* PdNiIn<sub>2</sub> [No. 225]: r²SCAN average volume per atom 16.4 Å³ per atom
* Rb3RhH6 [Fm-3m], -1.6% uniaxial strain along [110]: GGA-PBEsol average volume per atom 15.9 Å³ per atom
* Ga<sub>3</sub>BAs<sub>4</sub> [No. 115]: PET-MAD-S 1.6+D3(BJ) (machine-learned potential) average volume per atom 20.0 Å³ per atom
* CsNaSn<sub>2</sub>Cl<sub>6</sub> [No. 146]: r²SCAN average volume per atom 33.3 Å³ per atom
* BaInPdCd [No. 160]: MACE-MPA-0 (machine-learned potential) average volume per atom 29.6 Å³ per atom
* β-gallium(II) sulfide, uniaxial strain ∥ [0001]: -0.75%: rev-vdW-DF2 average volume per atom 21.5 Å³ per atom [experimental value: unstrained GaS (P63/mmc): volume 21.57 Å³/atom (diffraction)]
* titanium [No. 191]: HSEsol average volume per atom 16.5 Å³ per atom [experimental value: Ti (P63/mmc): volume 17.66 Å³/atom (diffraction)]
* hexagonal Sb<sub>2</sub>Te, (0001) in-plane biaxial strain of +1%: HSE06+D3(BJ) average volume per atom 29.9 Å³ per atom
* Ti2InC [P63/mmc]: HSE average volume per atom 14.8 Å³ per atom
* TaV<sub>3</sub>O<sub>10</sub> [No. 1]: HSE average volume per atom 10.8 Å³ per atom
* MgZnCdO<sub>3</sub> [No. 1]: HSE average volume per atom 13.2 Å³ per atom
* hexagonal tungsten disilicide [No. 180]: HSE average volume per atom 13.3 Å³ per atom [experimental value: WSi2 (I4/mmm): volume 13.48 Å³/atom (diffraction)]
* zinc-blende lead(II) telluride: SevenNet-l3i5+D3(BJ) (machine-learned potential) average volume per atom 47.1 Å³ per atom [experimental value: PbTe (Fm-3m): volume 33.73 Å³/atom (diffraction)]
* CsRbAuF<sub>6</sub> [No. 8], (010) in-plane biaxial strain of +2%: HSE average volume per atom 19.7 Å³ per atom
* LuTa<sub>2</sub>Ru<sub>3</sub> [No. 123]: GGA-PBEsol average volume per atom 16.2 Å³ per atom
* thallium niobate [No. 99]: HSE average volume per atom 16.6 Å³ per atom